First-principles data

compound & space group & method & remark & formation enthalpy [eV/atom] & measured \\
\hline
MgZn5O6 & Cm & DFT-LDA & doubtful: it includes the strain energy of another functional's geometry & -1.91 & - \\
rutile magnesium fluoride & - & r2SCAN+rVV10 & doubtful: it includes the strain energy of another functional's geometry & -3.91 & formation enthalpy = -1124 kJ/mol (quoted CODATA key value) \\
TaNbSe5 & Pm & DFT (PBEsol) & doubtful: it includes the strain energy of another functional's geometry & -0.37 & - \\
MoWN₂ & P3m1 & PET-OMat-S (machine-learned potential) & - & -0.39 & - \\
IrRu₅MoW & Amm2 & DFT-LDA & doubtful: it includes the strain energy of another functional's geometry & -0.14 & - \\
ZrTiN2 & P-3m1 & MACE-MPA-0 (machine-learned potential) & - & -1.43 & - \\
WTa3Se6Te2 & P3m1 & DFT (PBE) & doubtful: it includes the strain energy of another functional's geometry & -0.58 & - \\
CuCoTi₂ & P4/mmm & AM05 & doubtful: it includes the strain energy of another functional's geometry & -0.21 & - \\
GaAgOS & R3m & BLYP & - & -0.58 & - \\
chalcopyrite SnMgAs₂ & - & PET-OMat-S (machine-learned potential) & - & -0.30 & - \\
ScHfB₂ & Pmc2₁ & DFT (PBEsol) & - & -0.64 & - \\
CrWO₆ & P4/mmm & DFT (PBEsol) & - & -1.70 & - \\